Within revTPSS, tetragonal Ag2ZnGeTe4 (I-4) is found to have a calculated band gap of 0.2 eV.

CaPd3B (P4mm) was studied in HSEsol, where its calculated band gap equals 0.0 eV.

Within DFT-HSE06, rhombohedral zinc sulfide (R3m) ((0001)-plane biaxial strain: +4.5%) is found to have a calculated band gap of 2.8 eV. As measured, unstrained ZnS (sphalerite, F-43m) has a band gap of 3.6 eV (at Γ).

Within DFT-HSE06, Cs2PtC2 (P-3m1) is found to have a calculated band gap of 2.0 eV.

rock-salt cadmium sulfide was studied in DFT-HSE06, where its calculated band gap equals 1.2 eV. As measured, CdS (P63mc) has a band gap of 2.42 eV.

Within HISS, rhombohedral ZnPb3S3Se (R3m) (remark: doubtful: it relaxed to a cell whose proportions differ from the given one's by over 8%) is found to have a calculated band gap of 1.0 eV.

Within DFT-HSE06, orthorhombic TaWTi2Si4 (Pmm2) is found to have a calculated band gap of 0.0 eV.

Within r2SCAN0, MgZnO2 (Cmmm) (+1.5% biaxial strain in the (001) plane) is found to have a calculated band gap of 4.7 eV. Experiment gives Mg0.5Zn0.5O (alloy) a band gap of 4.5 eV (film, metastable solid solution).